Simulation summary

Calculations on WMoTe4 (space group Pm) with rev-vdW-DF2 yield a volume per atom of 26.8 Å^3/atom.
With PBE, we obtain for orthorhombic PtCr3B2C (space group Cmcm) a volume per atom of 9.6 Å^3/atom.
With PBEsol, we obtain for orthorhombic ordered SrHf0.5Zr0.5O3 (space group Pmm2) (at p = 3 GPa) a volume per atom of 13.7 Å^3/atom.
With PET-OMat-S+D3(BJ) (machine-learned potential), we obtain for tetragonal niobium(V) oxychloride (space group P-42_1m) (+2.4% axial strain in the [100] direction) a volume per atom of 23.7 Å^3/atom. Experiment gives unstrained NbOCl3 (P-421m) a volume of 23.43 Å³/atom (diffraction).